- HgMg<sub>2</sub>SeTe<sub>2</sub> [P3m1], +2.4% equibiaxial strain in (0001): PBE+D3(BJ) atomic volume 32.4 Å³ per atom
- LaH<sub>2</sub>F [P6/mmm], -3% strain along [11-20], no Poisson relaxation: SevenNet-l3i5+D3(BJ) (machine-learned potential) E<sub>strain</sub> 7.101 meV atom⁻¹, uniaxial stress (tension positive) -4.861 GPa
- ordered Cd<sub>0.25</sub>Hg<sub>0.25</sub>Zn<sub>0.5</sub>Se [P3m1], -1% equibiaxial strain in (11-20): HSE06@PBE computed energy gap 0.89 eV
- Sc<sub>4</sub>N<sub>3</sub>F<sub>3</sub> [C2], under uniaxial strain of -2% in the [100] direction: PBEsol lattice parameter along the a axis 9.932 angstrom, unit-cell parameter b 5.194 angstrom, unit cell dimension c 5.674 angstrom, theoretical density 3.661 g/cm^3, mean NN distance 2.055 angstrom, min. N–1NN distance 2.005 angstrom
- VMoN<sub>2</sub> [P-6m2], -1% equibiaxial strain in (0001): PBEsol lattice parameter along the a axis 2.751 angstrom, unit cell dimension c 10.95 angstrom, theoretical density 8.088 g/cm^3, mean NN distance 2.079 angstrom, min. N–1NN distance 2.038 angstrom, maximum distance from N to its first-shell neighbors 2.155 angstrom
- Al<sub>3</sub>Fe [Pm-3m]: rev-vdW-DF2 (remark: doubtful) mean density of states in a window of roughly ±0.2 eV centred on E<sub>F</sub> 0.722 states/eV per atom, average Fermi velocity 3.773 10⁵ m/s
- rock-salt SnTe [Fm-3m]: PBEsol atomic volume 31.1 Å³ per atom [measured: volume = 31.55 Å³/atom (diffraction)]
- PdNiCo<sub>2</sub>Sn<sub>4</sub> [P-3m1]: PBEsol theoretical density 9.092 g/cm^3, mean NN distance 2.568 angstrom, lattice parameter along the a axis 3.909 angstrom, unit cell dimension c 10.46 angstrom, average distance from the Co site to its 8 nearest neighbors 2.579 angstrom
- Fe<sub>6</sub>ZnSi [P2/m], under uniaxial strain of +1.6% in the [100] direction: PBE net magnetic moment μ 1.67 μB/atom
- PbCl<sub>2</sub> [Cmce]: PBE0@PBE computed min. direct gap 4.844 eV [measured: PbCl2 (orthorhombic, Pnma): band gap = 4.88 eV (298 K)]
- La<sub>2</sub>O<sub>2</sub>Se [P-3m1], -3% equibiaxial strain in (0001): PBEsol atomic volume 19.8 Å³ per atom [measured: unstrained La2O2Se (P-3m1): volume = 20.44 Å³/atom (diffraction)]
- RbBSe<sub>3</sub> [P2<sub>1</sub>/c], (100) plane strained biaxially by +1.6%, remaining dimensions unchanged: r²SCAN hole effective mass (harmonic mean over directions) 1.354 m_e, E<sub>strain</sub> 2.035 meV atom⁻¹, ⟨σ<sub>∥</sub>⟩ (tension positive) 0.746 GPa